HSEsol predicts that the rhombohedral ordered PbSe₀.₅Te₀.₅(112̄0) surface (R3m) (film thickness 8.7 Å) has a conduction band minimum below the vacuum level of 3.31 eV.

r²SCAN+D3(BJ) predicts that the orthorhombic ordered In₀.₅Ga₀.₅As(010) surface (Pmc2₁) (film thickness 14.4 Å) has a conduction band minimum below the vacuum level of 4.06 eV.

GGA-PBEsol gives the tetragonal ordered Si₀.₅Ge₀.₅(001) surface (P4₁22) (12.5 Å thick hydrogen-passivated film) a conduction band minimum below the vacuum level of 3.81 eV.

TASK predicts that a two-dimensional structure of hexagonal MoTe₂ (P6̄m2) (1-layer) has a conduction band minimum below the vacuum level of 3.57 eV. When MoTe2 (P63/mmc) is measured, the electron affinity is 4.14 eV (film, 5.6 nm, UPS valence edge combined with the Tauc gap).